Experimentally, Si3Zr5 (P63/mcm) has a Debye temperature of 434 K (calorimetric, low-temperature specific heat). Within DFT (PBEsol), Mn5Si3-type Si3Zr5 is found to have a longitudinal wave velocity vl of 6.53 km/s, a shear sound velocity of 3.84 km/s and a characteristic Debye temperature Θ of 476 K.
NaO4V2 (C2/c) was studied in rev-vdW-DF2, where its longitudinal wave velocity vl equals 6.22 km/s, its shear sound velocity equals 3.29 km/s and its characteristic Debye temperature Θ equals 459 K.
In experiments on NaBr (Fm-3m), the longitudinal speed of sound is 3.284 km/s (298 K), the transverse speed of sound is 1.885 km/s (298 K) and the Debye temperature is 224 K (NaCl structure, from elastic constants, near 0 K). rock-salt sodium bromide (Fm-3m) was studied in revPBE+D3, where its longitudinal wave velocity vl equals 3.53 km/s, its shear sound velocity equals 2.04 km/s and its characteristic Debye temperature Θ equals 225 K.
GdRh2Si2 (I4/mmm) was studied in DFT (LDA), where its longitudinal wave velocity vl equals 5.91 km/s, its shear sound velocity equals 3.38 km/s and its characteristic Debye temperature Θ equals 444 K.
Experimentally, Y3Ga5O12 (Ia-3d) has a Debye temperature of 585 K (garnet, from elastic constants). Within vdW-DF-cx, Y3Ga5O12 garnet is found to have a longitudinal wave velocity vl of 6.96 km/s, a shear sound velocity of 3.81 km/s and a characteristic Debye temperature Θ of 559 K.
Measurements on CsSCN (Pnma) find a Debye temperature of 132 K (from elastic constants, from room-temperature ultrasonic elastic constants). Within optB86b-vdW, cesium thiocyanate (Pnma) is found to have a longitudinal wave velocity vl of 2.71 km/s, a shear sound velocity of 1.34 km/s and a characteristic Debye temperature Θ of 146 K.
Experimentally, Fe (Im-3m) has a longitudinal speed of sound of 5950 m/s (293 K), a transverse speed of sound of 3.23 km/s (polycrystal, 293 K) and a Debye temperature of 470 K (α, bulk). α-iron was studied in r2SCAN+D3, where its longitudinal wave velocity vl equals 5.86 km/s, its shear sound velocity equals 2.94 km/s and its characteristic Debye temperature Θ equals 426 K.
When CeB6 (Pm-3m) is measured, the Debye temperature is 520 K (diffraction, x-ray). Within rev-vdW-DF2, cerium hexaboride (Pm-3m) is found to have a longitudinal wave velocity vl of 8.32 km/s, a shear sound velocity of 5.02 km/s and a characteristic Debye temperature Θ of 744 K.
As measured, Rh (Fm-3m) has a longitudinal speed of sound of 6190 m/s, a transverse speed of sound of 3470 m/s and a Debye temperature of 480 K (0 K). Within BLYP, Rh (Fm-3m) is found to have a longitudinal wave velocity vl of 5.73 km/s, a shear sound velocity of 3.24 km/s and a characteristic Debye temperature Θ of 436 K.
In experiments on Fe4LaSb12 (Im-3), the longitudinal speed of sound is 4.6 km/s (skutterudite, 298 K, 99% dense), the transverse speed of sound is 2.71 km/s (skutterudite, 298 K, 99% dense) and the Debye temperature is 314 K (polycrystal, calorimetric, relaxation calorimetry). Within rVV10, filled skutterudite Fe4LaSb12 is found to have a longitudinal wave velocity vl of 4.49 km/s, a shear sound velocity of 2.66 km/s and a characteristic Debye temperature Θ of 304 K.
Experimentally, S (Fddd) has a Debye temperature of 188 K (with the velocities taken at room temperature, from ultrasonic velocities, on a single crystal). Within optB86b-vdW, rhombohedral sulfur is found to have a longitudinal wave velocity vl of 3.36 km/s, a shear sound velocity of 2.03 km/s and a characteristic Debye temperature Θ of 228 K.
Within RPBE, PtTe (R-3m) is found to have a longitudinal wave velocity vl of 2.23 km/s, a shear sound velocity of 1.22 km/s and a characteristic Debye temperature Θ of 128 K.
ZrSiS (P4/nmm) was studied in RPBE, where its longitudinal wave velocity vl equals 6.86 km/s, its shear sound velocity equals 4.13 km/s and its characteristic Debye temperature Θ equals 520 K.
In the lab, HgCr2Se4 (Fd-3m) shows a Debye temperature of 540 K (spinel, high temperature range). Within r2SCAN+rVV10, HgCr2Se4 (Fd-3m) is found to have a longitudinal wave velocity vl of 4.11 km/s, a shear sound velocity of 2.01 km/s and a characteristic Debye temperature Θ of 236 K.
Measurements on HfRh (phase not stated) find a Debye temperature of 270 K (calorimetric, annealed 3 h at 1600 °C, low-temperature specific heat). Within rev-vdW-DF2, HfRh (Pm-3m) is found to have a longitudinal wave velocity vl of 4.02 km/s, a shear sound velocity of 1.32 km/s and a characteristic Debye temperature Θ of 162 K.
As measured, LiF (Fm-3m) has a longitudinal speed of sound of 7.32 km/s, a transverse speed of sound of 4.31 km/s and a Debye temperature of 730 K (calorimetric, near 0 K, from T^3 law). Within DFT (r2SCAN), rock-salt lithium fluoride is found to have a longitudinal wave velocity vl of 7.55 km/s, a shear sound velocity of 4.62 km/s and a characteristic Debye temperature Θ of 759 K.
In experiments on BLi2Pd3 (P4332), the Debye temperature is 221 K (cubic P4_332, calorimetric). Within vdW-DF2, BLi2Pd3 (P4332) is found to have a longitudinal wave velocity vl of 4.26 km/s, a shear sound velocity of 1.68 km/s and a characteristic Debye temperature Θ of 226 K.
As measured, YbB6 (Pm-3m) has a Debye temperature of 274 K. ytterbium hexaboride (Pm-3m) was studied in DFT (r2SCAN), where its longitudinal wave velocity vl equals 7.02 km/s, its shear sound velocity equals 3.97 km/s and its characteristic Debye temperature Θ equals 561 K.
In experiments on BaMn2As2 (I4/mmm), the Debye temperature is 246 K (tetragonal ThCr2Si2-type, calorimetric, low-temperature heat capacity). barium manganese arsenide (I4/mmm) was studied in r2SCAN+D4, where its longitudinal wave velocity vl equals 4.03 km/s, its shear sound velocity equals 2.33 km/s and its characteristic Debye temperature Θ equals 269 K.
In experiments on MgO (Fm-3m), the longitudinal speed of sound is 9.692 km/s (periclase, single crystal, 298 K, isotropic average from single-crystal data), the transverse speed of sound is 5.964 km/s (periclase, polycrystal, 307.6 K) and the Debye temperature is 946 K (calorimetric, low-temperature limit). Within revPBE+D3, MgO (Fm-3m) is found to have a longitudinal wave velocity vl of 9.66 km/s, a shear sound velocity of 6.08 km/s and a characteristic Debye temperature Θ of 949 K.
Experimentally, BP (F-43m) has a Debye temperature of 985 K. c-boron phosphide was studied in optB88-vdW, where its longitudinal wave velocity vl equals 11.3 km/s, its shear sound velocity equals 7.43 km/s and its characteristic Debye temperature Θ equals 1061 K.
In the lab, V4O7 (P-1) shows a Debye temperature of 729 K. Within PBE+D3, Magnéli phase tetravanadium heptoxide is found to have a longitudinal wave velocity vl of 8.26 km/s, a shear sound velocity of 4.27 km/s and a characteristic Debye temperature Θ of 659 K.
Experimentally, PbSe2Ta (P-6m2) has a Debye temperature of 161 K (from the low-temperature heat capacity, on a single crystal). PbSe2Ta (P-6m2) was studied in r2SCAN+D3, where its longitudinal wave velocity vl equals 3.26 km/s, its shear sound velocity equals 1.57 km/s and its characteristic Debye temperature Θ equals 158 K.
Experiment gives TiRh (phase not stated) a Debye temperature of 383 K (calorimetric). TiRh (P4/mmm) was studied in DFT (PBEsol), where its longitudinal wave velocity vl equals 5.74 km/s, its shear sound velocity equals 2.54 km/s and its characteristic Debye temperature Θ equals 350 K.